Crystal, Symmetry, System, observed, Theory, V/N [Å^3/atom]
La2Ni3, Cmce, +2% uniaxial strain along [001], unstrained La2Ni3 (Cmce): volume 19.68 Å³/atom (diffraction), r2SCAN, 19.0